First-principles data

Formula  Space group  System  expt.  Theory  Result
AuSe  P21/c  -  AuSe (C2/m): formation enthalpy -8.361 kJ/mol (powder, 298.15 K, EMF of solid-state galvanic cells)  r²SCAN+D4  E_form -0.08 eV per atom
La4GaTe3  P2/c  -  -  r²SCAN+rVV10  density 6.25 g cm⁻³; formation energy with respect to competing phases 9 meV per atom; cohesive energy per atom 4.99 eV per atom; density of states at the Fermi level 0.38 per eV per atom
Re2RuOs  P-6m2  -  -  DFT-r2SCAN  net magnetization 0.00 μB per atom
Li5C18As  P-6m2  -  -  a learned potential, on a structure that the potential relaxed and DFT didn't  equilibrium volume V0 from ML force field relaxation only (no DFT relaxation) 9.97 Å³/atom; MLIP formation energy (MLIP-relaxed structure, no DFT relaxation) -0.111 eV per atom; energy relative to competing phases from a machine-learning potential, on a geometry optimized with the potential but not with DFT 50 meV per atom
ZrTaTe6  Pm  -  -  r²SCAN+D4  E_form -0.56 eV per atom
Mg19BeSe19S  R3m  gap: G0W0, wavelength: 589, thickness: 500  -  r²SCAN with independent particles and G0W0's gap, at long wavelengths  independent-particle refractive index in the long-wavelength limit 2.30; Δn(ω→0) in the IPA 0.010
MgInGaTe2Se2  P1  -  -  a photodiode's simulation (drift-diffusion, with HSE06's gap and AMSET on r²SCAN's bands)  bandwidth (BW) as a photodiode 39.44 GHz; bandwidth-efficiency product (BEP) 39.44 GHz; saturation photocurrent density 6707.0 A/cm²; QE (λ = 430 nm) 100 %
Fe3Ni  Fm-3m  -  -  DFT-r2SCAN  net magnetization 2.35 μB per atom